First-principles data

MgPd8Sb2 (P4/mmm, No. 123) was studied in r²SCAN, where its incompressibility equals 115 GPa.
B4O7Sr (Pmn2_1, No. 31) was studied in a calculation of effective masses (r2SCAN on HSE06's structure, without spin-orbit coupling), where its VB1–VB2 splitting at the VBM equals 0.10 eV.
Sb4Te3 (R-3m, No. 166) was studied in r2SCAN+rVV10, where its D_calc equals 6.39 g cm⁻³, its energy above the convex hull of competing phases equals 6 meV/atom, its cohesive energy of the solid equals 2.73 eV atom⁻¹ and its density of states at the Fermi energy equals 0.03 per eV per atom.
Within RPBE, a (110)-oriented surface of Al4Co5Mn (P4/mmm, No. 123) (remark: on (110), next to Co and Mn) is found to have a RPBE activation energy for N2* dissociation of 1.55 eV, a DFT-RPBE N2 dissociation barrier starting from the gas-phase molecule of 1.02 eV and a RPBE energy of the N2 dissociation transition state relative to the gas-phase molecule and clean surface of 1.023 eV.
CTiV3 (Pnma, No. 62) (compare: elements) was studied in PBEsol, where its V_PBEsol equals 11.75 Å³/atom and its PBEsol formation energy equals -0.324 eV atom⁻¹.
GeMn8 (Fmmm, No. 69) was studied in r²SCAN, where its volume per atom equals 15 Å³/atom.
In the lab, NbSn0.3333 (alloy, Pm-3n) shows a formation enthalpy of -21.59 kJ/mol (298 K, Knudsen effusion mass spectrometry at high temperature). A15 Nb3Sn (Pm-3n) was studied in r²SCAN, where its formation energy per atom equals -0.2 eV atom⁻¹.
A (001)-oriented surface of Be2Nb5Sb (I4/mcm, No. 140) was studied in r²SCAN (remark: on the Nb side of (001), next to Nb), where its dissociation barrier of adsorbed H2O (r2SCAN) equals 0.16 eV, its E_ads(dissociated H2O, adjacent fragments, r2SCAN) equals -3.41 eV and its transition-state (TS) energy for H2O splitting at the r2SCAN level equals -0.781 eV.
Within band alignment in G0W0 (on r2SCAN's bands), a (010)-oriented surface of MgTe3Zn2 (Cc, No. 9) is found to have an IP (G0W0) of 6.53 eV and an E_vac − E_CBM (G0W0, most stable face) of 3.53 eV.
A (011)-oriented surface of Ga9Rh2Sc3 (Immm, No. 71) was studied in r²SCAN, where its surface energy σ equals 1.3 J/m².
Within the study of a defect in HSE06 (with r2SCAN+rVV10's lattice and size correction), Te-site Sb in Cd4Te5Zn (R3m, No. 160) is found to have a donor level below the CBM (HSE06) of 1.57 eV, an EA − E_VBM of the defect (HSE06) of 0.39 eV and a deepest defect level from the nearest band edge (HSE06) of 0.39 eV.
Be5Cd24MgSe30 (C2, No. 5) was studied in HSEsol, where its formation energy per atom equals -0.8 eV atom⁻¹.
Within rVV10, a (0001)-oriented surface of GeI2Th2 (R-3m, No. 166) is found to have a work function φ of 3.9 eV.
Within r2SCAN+rVV10, Ba3BiN (P63/mmc) is found to have a volume per atom of 34 Å³/atom.
A (1-11)-oriented surface of Cu2Se2SnTe2Zn (P1, No. 1) was studied in r²SCAN (remark: may be polar), where its surface energy σ equals 0.4 J/m².
Within r2SCAN+U, Ba7BiO36Ti20 (P1, No. 1) is found to have a modulus of rigidity (G) of 86 GPa and an E of 214 GPa.
Within r²SCAN, Fe2Lu2NP2 (C2/m, No. 12) (remark: the magnetic order is undecided) is found to have a net magnetization of 0.9 μ_B/atom.
Within r2SCAN+D4, 1T-SiTe2 (P-3m1, No. 164) is found to have an exfoliation energy (E_exf) of 15.8 meV/Å² and an exfoliation energy excluding the vdW contribution of 4.47 meV/Å².
Ag-site Au in wurtz-stannite Ag2CdS4Si was studied in the study of a defect (r2SCAN, against HSE06's band edges), where its defect formation energy E_f (EF at midgap, most favorable chemical potentials) equals 0.36 eV.
Within r²SCAN, a (112)-oriented surface of Pt7Ti (I4/mmm, No. 139) is found to have a work function φ of 5.0 eV.
A (211)-oriented surface of Al3Si (Pm-3m, No. 221) was studied in r²SCAN, where its work function φ equals 4.2 eV.
Within r2SCAN+rVV10, F4HKOTe (P2_1, No. 4) is found to have an incompressibility of 24 GPa.
Within r²SCAN, CoSn2 (I4/mcm) is found to have a crystal elongation from the Wulff construction of 1, a flatness of the equilibrium crystal shape of 1.053, a weighted surface energy of the Wulff shape of 0.74 J/m² and an E_f of a 5 nm nanoparticle of 0.220 eV atom⁻¹.
LaPd6Sn4 (P-6m2, No. 187) was studied in r²SCAN, where its D_calc equals 9.68 g cm⁻³, its energy above the convex hull of competing phases equals 15 meV/atom, its cohesive energy of the solid equals 4.44 eV atom⁻¹ and its density of states at the Fermi energy equals 0.52 per eV per atom.
tetragonal La2CoO4 (I4/mmm) was studied in r2SCAN+U, where its incompressibility equals 153 GPa.
Within r²SCAN, Al3Au3Sr (Pmmn, No. 59) is found to have a volume per atom of 20 Å³/atom.
A (112)-oriented surface of CoNbRu (Imma, No. 74) was studied in r²SCAN, where its surface energy σ equals 2.6 J/m².
BiCaLaO6Sr (Pc, No. 7) was studied in the study of doping limits (r2SCAN, against HSE06's band edges), where its n-type doping limit (E_CBM − EF) equals 1.40 eV and its Fermi-level limit for hole doping, measured upward from the top of the valence band equals 1.87 eV.
O6Y3Zr (R-3, No. 148) was studied in HSE06, where its computed energy gap equals 0.4 eV.
Within r2SCAN+rVV10, GeO5Sc2 (C2/c, No. 15) is found to have a volume per atom of 12 Å³/atom.
Within HSE06, BaO11Ti5 (P2_1/c, No. 14) is found to have a computed minimum direct energy gap of 4.27 eV and a computed energy gap including spin-orbit interaction of 4.27 eV.
Within r2SCAN+rVV10, a (110)-oriented surface of tetragonal AgInS2 (atoms: as cut) is found to have a semilocal IP of 5.29 eV and an electron affinity Eea calculated with a semilocal XC functional of 4.42 eV.